{"formula": "Al6 Cu1 Ir1", "sg": "P-6m2", "case": "external pressure of 2.5 GPa", "xc": "r²SCAN", "V/N [A^3/atom]": 14.9}
{"formula": "Al1 B2", "sg": "P6/mmm", "xc": "DFT-LDA", "V/N [A^3/atom]": 8.2}
{"formula": "S5 Se3 Sn4", "sg": "P3m1", "case": "-3% equibiaxial strain in (0001)", "xc": "DFT-LDA", "V/N [A^3/atom]": 22.0}
{"formula": "ZrO2", "sg": "P42/nmc", "xc": "GGA-PBE", "V/N [A^3/atom]": 11.5, "expt.": "volume = 11.13 Å³/atom (diffraction)"}